| Crystal | Symmetry | Case | experimental value | Method | Remark | Result |
|---|---|---|---|---|---|---|
| HgTl | Pm-3m | (110) surface, 8.0 Å film | - | r2SCAN | - | avg. NN distance rNN 3.291 Å; film thickness measured between the outermost atomic centers 5.533 Å; shortest nearest-neighbor distance 3.264 Å |
| (11-20) rhombohedral Au2MgCa surface | R-3m, rhombohedral | 7.0 Å thick layer | - | mBEEF | - | DOS within ~0.2 eV of EF 0.378 states/eV per atom |
| (11-20) rhombohedral CoCuS2 surface | R-3m, rhombohedral | 14.9 Å thick layer | - | TM | - | CBM depth below vacuum 5.22 eV |
| rhombohedral BiAsSe3 | R3m, rhombohedral | isolated sheet, N = 2 layers | - | rVV10 | - | cleavage energy Ecl 0.45 J/m² |
| monoclinic Al7Ag2Y2Sr | C2/m, monoclinic | neutral Sr_{i}, relative to the pure elements, supercell of 36 atoms | - | r2SCAN+SOC | doubtful: it includes the strain energy of another functional's geometry | defect formation enthalpy ΔHf 4.44 eV |
| monoclinic Sc2YCaSe4 | P2/m, monoclinic | neutral Y_{Ca}, relative to the pure elements, supercell of 32 atoms | - | PET-MAD-S 1.6 (machine-learned potential) | - | defect formation enthalpy ΔHf 0.31 eV |
| (1 1 0) tetragonal Ga3AuSc4 surface | P4/mmm, tetragonal | 11.8 Å thick layer | - | HSE06 | - | calculated E_gap 0.00 eV |
| (11-20) trigonal NiPt2Ti3Ge3 surface | P3m1, trigonal | 4.1 Å thick layer | - | PET-OMat-S (machine-learned potential) | - | surface energy γ 1.74 J/m² |
| cubic hafnium disulfide | Fd-3m, cubic | - | - | PBEsol | - | enthalpy of formation -1.60 eV atom⁻¹ |
| BaSiO3 | R-3m | Ni substituting for Si (site 1 of 2), 16.7% Ni | - | HSE06 | - | lattice parameter a 5.527 Å; c 20.12 Å; mean dopant-site bond length (CN = 6) 1.853 Å; change in average atomic volume 0.607 % |
| monoclinic Ni5Pt2Co2 | C2/m, monoclinic | - | - | PET-OMat-S (machine-learned potential) | - | lowest zone-center optical phonon frequency (negative if imaginary) 111.1 1/cm |
| orthorhombic Tl5Nb2S4Cl9 | Immm, orthorhombic | Hg_{Tl} (6-fold site), 1 out of 10 | - | HSE06 | - | calculated largest energy gap near the Fermi level 2.157 eV; calculated energy gap between occupied and unoccupied states 0.000 eV |
| tetragonal CuRu2Ti3 | P4/mmm, tetragonal | Pd_{Cu}, 1 out of 4 | - | r2SCAN+rVV10 | - | substitution energy -0.93 eV |
| cubic AuIrNb6 | Pm-3, cubic | - | - | PBEsol+DMFT | - | maximum long-time d-shell magnetic moment in the paramagnetic phase 0.095 μ_B; largest unscreened (instantaneous) d-shell local moment 1.737 μ_B; ratio of the quasiparticle effective mass to the band mass 1.111 |
| (1 0 0) tetragonal AlIn4P3Sb2 surface | I-4m2, tetragonal | 8.6 Å thick layer | - | AM05 | doubtful: it includes the strain energy of another functional's geometry | surface energy γ 0.55 J/m² |
| PtTaNbTe6 | Cm | - | - | vdW-DF-C09 | - | DOS within ~0.4 eV of EF 0.312 states/eV per atom |
| monoclinic Al3GaAs4 | Cm, monoclinic | neutral V_{As} (site 3 of 8), 32-atom supercell | - | r2SCAN | - | average outward displacement of the defect's nearest neighbors -0.157 Å; maximum change in position of a host atom 0.568 Å |
| (10-10) trigonal ZnCaO2 surface | P3121, trigonal | 6.3 Å thick layer | - | HISS | - | CBM depth below vacuum 1.80 eV |
| Ta2Pd | Fmmm | (100) surface, 12.7 Å film | - | HSE12 | doubtful: it includes the strain energy of another functional's geometry | surface energy γ 2.71 J/m² |
| Ga8TeSe6S | P3m1 | neutral Se vacancy (site 2 of 6), 48-atom cell | - | r2SCAN+rVV10 | - | calculated largest energy gap near the Fermi level 0.368 eV; calculated energy gap between occupied and unoccupied states 0.368 eV |
| (1 0 0) tetragonal NiCaSi3 surface | I4mm, tetragonal | 4.0 Å thick layer | - | HSE12s | doubtful | DOS within ~0.2 eV of EF 0.396 states/eV per atom |
| monoclinic silica | P21/c, monoclinic | - | SiO2 (P3121): volume = 12.58 Å³/atom (diffraction) | Tersoff (force field) | - | average volume per atom 15.0 Å³ per atom |
| monoclinic AlTlI4 | P21/c, monoclinic | Se_{I} (site 1 of 4), 1 out of 16 | - | HSE06 | - | calculated largest energy gap near the Fermi level 2.994 eV; calculated energy gap between occupied and unoccupied states 1.198 eV; net magnetic moment of the simulation cell (spin only) 1 μ_B; highest spin magnetic moment among all atomic sites 0.416 μ_B |
| tetragonal Mo2Ta3 | I4/mmm, tetragonal | - | - | r2SCAN | - | DOS within ~0.2 eV of EF 0.849 states/eV per atom |